r²SCAN predicts that TiNb4Mo (F-43m) (on the lattice of TiV4Mo) has a Poisson's ratio (Hill average) of 0.406, a longitudinal speed of sound in a polycrystal of 6.976 km/s, a transverse speed of sound in a polycrystal of 2.771 km/s and an elastic Debye temperature of 384.6 K. PBEsol+D3(BJ) predicts that rock-salt HLi has a Poisson's ratio (Hill average) of 0.068, a longitudinal speed of sound in a polycrystal of 11.15 km/s, a transverse speed of sound in a polycrystal of 7.593 km/s and an elastic Debye temperature of 1260 K. When it is measured, the Poisson's ratio is 0.106 (isotropic average of measured elastic constants), the longitudinal speed of sound is 10.05 km/s (polycrystal, 298 K, 7Li isotope, ultrasound), the transverse speed of sound is 6.83 km/s (polycrystal, 298 K, 7Li isotope, Voigt average of single-crystal constants, ultrasound) and the Debye temperature is 953 K (0 to 300 K, calorimetric, 7Li isotope, average over 0-300 K).